- ZnSiAs2 (R3m), +2% biaxial strain in the (11-20) plane, other dimensions held: PET-MAD-S 1.6 (machine-learned potential) (remark: without LO-TO splitting) top zone-centre optical mode 433 cm^-1
- rhombohedral Ti2Zn2C (R-3m, rhombohedral): r2SCAN N(E) within ~0.2 eV of EF 0.373 states/eV per atom, isotropically averaged Drude plasma energy 3.276 eV, ħω_p,ab 3.626 eV, c-axis Drude plasma frequency 2.430 eV, orientation-averaged ρλ product 18.94 10⁻¹⁶ Ω m², ρ0λ within the basal plane 16.02 10⁻¹⁶ Ω m²
- cubic MnRuNiAl (F-43m, cubic): r²SCAN+SOC N(E) within ~0.2 eV of EF 0.411 states/eV per atom, maximum spin magnetic moment on a single atom 3.436 μ_B, magnitude of the largest atomic orbital magnetic moment 0.023 μ_B
- cubic VCo3S4 (P-43m, cubic): PET-OMat-S (machine-learned potential) volume 17.7 Å³ per atom
- orthorhombic Ge (Pbam, orthorhombic): r2SCAN volume 23.8 Å³ per atom; vs expt.: Ge (Fd-3m): volume 22.63 Å³/atom (diffraction)
- monoclinic La3SbBiAs (C2/c, monoclinic), pressurized to 0.5 GPa: r2SCAN volume 33.7 Å³ per atom
- TaNbC2 (P-6): r2SCAN a 5.309 Å, cell parameter along the c axis 6.006 Å, theoretical density 10.12 g/cc, mean nearest-neighbour (NN) spacing 2.158 Å
- orthorhombic ordered In0.25Al0.75P0.5Sb0.25As0.25 (Amm2, orthorhombic), pressurized to 6 GPa: r2SCAN distance from In to its farthest first-shell neighbor 2.646 Å, dilatation ΔV/V -7.121 %
- tetragonal TaGe2 (I4/mmm, tetragonal): PBEsol ρ0λ within the basal plane 12.27 10⁻¹⁶ Ω m², out-of-plane (c-axis) ρλ product 17.41 10⁻¹⁶ Ω m²
- rhombohedral Ti3N2 (R-3m, rhombohedral), in the unit cell of Hf3N2: OFR2 theoretical band gap 0.00 eV
- rhombohedral LaPtNiZn (R3m, rhombohedral): HSE06 (remark: doubtful: differences from other cells or methods may come from unequal k-meshes, smearings or other settings) min. optical phonon freq. at Γ (imag. as negative) 76.56 cm^-1
- orthorhombic AlBP2 (Pmn2_1, orthorhombic), [001] axis strained uniaxially by +2.4%: r2SCAN distance from P to its farthest first-shell neighbor 2.109 Å, mean transverse normal strain -0.289 %